Benchmark for NH4Fe(HAsO4)2 (P-1)

Volume. Calculations give 9.89 Å³/atom with r2SCAN+U. In the lab it is 10.08 Å³/atom (298 K, diffraction).